1. KCdInAs2 in I-4m2: HSEsol calculated E_g 0.49 eV
2. tetragonal SmRhIn5 in P4/mmm: r²SCAN ρ_calc 8.47 g cm⁻³, signed distance to the hull of all other phases (positive above) -28 meV per atom, density of states at the Fermi level 0.30 per eV per atom
3. HfRuGe in P-62m: r²SCAN ρ_calc 12.04 g cm⁻³, signed distance to the hull of all other phases (positive above) 20 meV per atom, cohesive energy (E_coh) 6.31 eV atom⁻¹, density of states at the Fermi level 0.36 per eV per atom
4. orthorhombic ScCoSn in Pnma, treated as non-magnetic: r²SCAN calculated E_g 0.00 eV
5. Li2CrTiO4 in Imma: r2SCAN+U largest local moment 2.40 μ_B, volume magnetization μ_0M 0.32 T, energy by which FM order is favored over the best competing order -53 meV per magnetic atom
6. orthorhombic Y2S3 in Fddd: r2SCAN+rVV10 average volume per atom 25.7 Å³ per atom [observed: Y2S3 (P21/m): volume 23.57 Å³/atom (293 K, diffraction)]
7. tetragonal YOCl in P4/nmm: GGA-PBE net spin moment 0.00 μB/atom
8. Ni8MnS8 in Fm-3m: r²SCAN net spin moment 0.05 μB/atom
9. hexagonal LiCrSe2 in P6_3mc: r²SCAN ρ_calc 4.87 g cm⁻³, signed distance to the hull of all other phases (positive above) 8 meV per atom, cohesive energy (E_coh) 3.64 eV atom⁻¹
10. rutile GeO2 in P4_2/mnm: GGA-PBE ρ_calc 5.94 g cm⁻³, signed distance to the hull of all other phases (positive above) 10 meV per atom, cohesive energy (E_coh) 4.91 eV atom⁻¹ [observed: density 6.24 g/cm³ (tetragonal), cohesive energy 340.9 kcal/mol (rutile)]
11. rhombohedral CoFe2GeO6 in R3: r2SCAN+U ρ_calc 5.66 g cm⁻³, signed distance to the hull of all other phases (positive above) 42 meV per atom
12. monoclinic KAs2Te in C2/c: HSE calculated E_g 1.50 eV